Simulation summary

Co₅VNb₄ (P4/mmm, no. 123) | r2SCAN | calculated band gap: 0.00 eV
SiGeO₄ (P2₁, no. 4) | HSE06+BSE | binding energy of the lowest direct exciton: 1.290 eV | refractive index at 589 nm with excitons: 1.622
In2Ga3N2Sb3 (R3m) | PBEsol | energy of formation: 0.21 eV per atom
L10 PtNi (P4/mmm, no. 123) | LDA (VWN) | density of states within about 0.2 eV of the Fermi level: 1.811 states/eV per atom | mean Fermi velocity: 2.863 10⁵ m/s | spin polarisation near the Fermi level: -23.83 % | largest spin moment on one atom: 0.487 μB [lab value: Ni0.5Pt0.5 (alloy, Fm-3m): ordered moment 0.28 μB (for Ni, magnetic diffuse neutron scattering)]
VTiO₄ (I4₁md, no. 109) | PBEsol+DMFT | largest lasting moment of a d shell in the paramagnet: 0.753 μB | largest instantaneous moment of a d shell: 1.572 μB | mass enhancement of the quasiparticles: 2.169
GeSb₄S₇ (P3̄m1, no. 164), -0.75% biaxial strain in the (0001) plane | r2SCAN+rVV10 | lattice constant a: 3.846 Å | lattice constant c: 21.81 Å | density: 4.660 g/cm³ | mean distance to the nearest neighbour: 2.680 Å | shortest distance from S to its first shell of neighbours: 2.648 Å | longest distance from S to its first shell of neighbours: 2.882 Å
GaBN2 (Pmma) | r2SCAN+rVV10 (remark: doubtful) | hole mass (harmonic mean over directions): 0.769 m_e
CaAl2Bi2 (P63/mmc), on the lattice of CaIn2Bi2 | MACE-MPA-0 (machine-learned potential) | shear modulus (Hill average): 12.77 GPa | Young's modulus (Hill average): 31.62 GPa | elastic constant C11: 37.90 GPa | elastic constant C12: 11.28 GPa | elastic constant C13: 11.27 GPa | elastic constant C33: 37.85 GPa
CsOsF₆ (caesium hexafluoroosmate(V)) (R3̄m, no. 166) | PBE0 | calculated band gap: 4.58 eV
BiTh (P6₃/mmc, no. 194) | r2SCAN+SOC | volume: 35.2 Å³ per atom
NbSe (Cmcm) | r2SCAN | volume: 17.8 Å³ per atom
MnFe5Pd2 (I4/mmm) | PET-OMat-S (machine-learned potential) | energy of formation: 0.09 eV per atom
SnGaYSi (P4/mmm, no. 123), +2% biaxial strain in the (110) plane | HSE06 | density of states within about 0.2 eV of the Fermi level: 0.318 states/eV per atom | energy relative to the unstrained cell: 8.493 meV/atom | mean in-plane stress, positive in tension: 3.092 GPa
C₆H₉BrN₂S₂ (C2/c, no. 15) | r2SCAN+D3(BJ) | volume: 11.3 Å³ per atom [lab value: volume 11.80 Å³/atom (291 K, diffraction)]
Mn₂PbCl₆ (P3̄1m, no. 162), +2% uniaxial strain along [0001] | r2SCAN | largest spin moment on one atom: 4.526 μB | energy relative to the unstrained cell: 0.722 meV/atom | uniaxial stress, positive in tension: 0.499 GPa
ZnSrSSe (R3m, no. 160) | SCAN+rVV10 | volume: 22.6 Å³ per atom
Al₃CuNi₂Y₃ (P6̄2m, no. 189) | BLYP | density of states within about 0.2 eV of the Fermi level: 0.686 states/eV per atom
InCuSc₂O₅ (P3m1, no. 156), at 3 GPa | r2SCAN | calculated band gap: 0.00 eV
TaZn3 (I4/mmm) | PBEsol | calculated band gap: 0.00 eV
PbGeP2 (I-42d) | MS1 | median energy of the optical transitions: 2.479 eV
ordered cubic perovskite PIN | r2SCAN | calculated smallest direct gap: 3.002 eV
AmP (americium monophosphide) (R3̄m, no. 166) | PBEsol+SOC (remark: not the ground state) | density of states within about 0.4 eV of the Fermi level: 1.857 states/eV per atom | largest spin moment on one atom: 5.617 μB | largest orbital moment on one atom, in size: 1.169 μB
Ga₂Ru₄MnMg (Immm, no. 71) | OFR2 | density of states within about 0.4 eV of the Fermi level: 0.805 states/eV per atom | spin polarisation near the Fermi level: 10.96 % | largest spin moment on one atom: 2.577 μB
GaNi₂Ti (P4/mmm, no. 123) | HSEsol | elastic constant C13: 131.7 GPa | elastic constant C33: 254.3 GPa | elastic constant C44: 71.81 GPa | Poisson's ratio (Hill average): 0.333 | longitudinal speed of sound in a polycrystal: 5.820 km/s | transverse speed of sound in a polycrystal: 2.911 km/s